## Cs3 F1 O4 Te1 [P-43m], neutral tellurium vacancy, calculated in a cell of 36 atoms
r2SCAN results
total magnetization of the cell: 6 μ_B
maximum local spin moment: 1.433 μ_B

## Ba3 Ge16 Ir4 [Fmmm], yttrium substituting for barium (18-fold site), 1/6 substitution
HSE06 results
substitutional energy: 0.46 eV

## Ba1 Cl1 N3 [P21/m]
r2SCAN results
volume: 19.4 Å³/atom

## Cd1 Se2 Te2 Zn3 [Cm], (0 1 0) surface plane, film thickness 10.5 Å
HISS results
theoretical direct gap E_g,dir: 2.742 eV

## Al3 Mg1 Pd4 [Im-3m]
r2SCAN results
remark: doubtful
mixing enthalpy with respect to Pm-3m PdAl and Pm-3m PdMg: -23.43 meV per atom

## GeS [Amm2], neutral Ge-on-S antisite (4-fold site), 24-atom cell, Ge-rich
r2SCAN+rVV10 results
formation energy E_f: 1.86 eV

## pyrochlore-type scandium disilicate
r2SCAN results
mass density: 4.261 g cm⁻³
mean nearest-neighbour (NN) spacing: 1.845 angstrom
a: 9.301 angstrom
mean separation ⟨d⟩ between scandium and its 2 closest neighbors: 2.014 angstrom
observed: density = 4.28 g/cm³ (pyrochlore), a = 9.287 Å (powder, X-ray diffraction)

## Mo2 S7 Se3 W3 [Cm]
LDA results
remark: doubtful: it includes the strain energy of another functional's geometry
formation energy from the elements: -0.92 eV atom⁻¹

## Cr3 K1 O8 [P-1], neutral oxygen vacancy (site 1 of 3), calculated in a cell of 36 atoms
HSE06 results
maximum host-atom displacement Δr_max: 0.374 angstrom

## Au3 Cu1 [Pm-3m], nickel substituting for gold, 1/24 substitution
HSE06 results
N(E) within ~0.4 eV of E_F: 0.225 states/eV per atom

## Cu1 Ni14 Pt1 [Amm2], neutral nickel vacancy (site 2 of 7), calculated in a cell of 48 atoms
r2SCAN results
N(E) within ~0.4 eV of E_F: 1.151 states/eV per atom
spin polarization ratio near the Fermi energy: -71.98 %
maximum local spin moment: 0.808 μ_B

## Fe1 Ga1 Mn1 [I4mm], (1 1 0) surface plane, film thickness 9.2 Å
PBEsol results
remark: doubtful: the cells may be in different spin or electronic states, so their differences needn't come from the stated change
total magnetic moment per atom: 0.38 μB/atom

## lacunar spinel Mo4GaS8 [F-43m], tungsten substituting for molybdenum, doped with 6.25% tungsten
PBEsol results
remark: doubtful: the smearing may have much effect on the result
spin polarization ratio near the Fermi energy: -3.40 %
total magnetization of the cell: 1.419 μ_B
maximum local spin moment: 0.084 μ_B

## Pd2 Sc3 [R-3], lutetium substituting for scandium (10-fold site), 1/18 substitution
PBEsol results
substitutional energy: 0.05 eV

## Ir1 Nb3 Pt2 [P4/mmm], (1 0 1) surface plane, film thickness 10.9 Å
HSE06 results
N(E) within ~0.2 eV of E_F: 0.697 states/eV per atom

## Au1 Si2 Y2 [P4/mbm], (1 0 0) surface plane, film thickness 10.2 Å
r2SCAN results
N(E) within ~0.2 eV of E_F: 0.485 states/eV per atom